Calculations on Nb7Co6 [R-3m, no. 166] with PBE yield a net magnetic moment of 0.0 μB/atom.

With r²SCAN+rVV10, we obtain for Na2Mg3C6Cl8 [P-3m1, no. 164] a volume of 19 Å³/atom.

Calculations on silver indium selenide [Pna2_1, no. 33] with HSE06 yield a computed least direct gap of 1.05 eV. As measured, AgInSe2 (chalcopyrite, I-42d) has a band gap of 1.24 eV (direct).

Calculations on TiOF [Pmmn] with r²SCAN+rVV10 yield a density of 4.10 g/cm³ and a cohesive energy of 6.24 eV/atom. In experiments on TiOF (rutile, P42/mnm), the density is 4.22 g/cm³ (X-ray density, X-ray cell).

With G0W0@r²SCAN, before the exciton, we obtain for wurtzite magnesium selenide a computed band gap by G0W0, before the exciton of 4.63 eV.

Calculations on diphosphane [P2_1/c, no. 14] with r²SCAN+D4 yield a volume of 14 Å³/atom.

Calculations on TiMn5Cu3Sn [Cm, no. 8] with r²SCAN+rVV10 yield a density of 7.27 g/cm³, a cohesive energy of 3.85 eV/atom and a states at Fermi level of 0.338 per eV per atom.

With PBE, we obtain for barium orthotitanate [P2_1/m, no. 11] a formation energy of -3.0 eV/atom. Measurements on Ba2TiO4 (P21/c) find a formation enthalpy of -2243 kJ/mol, or -3.321 eV per atom.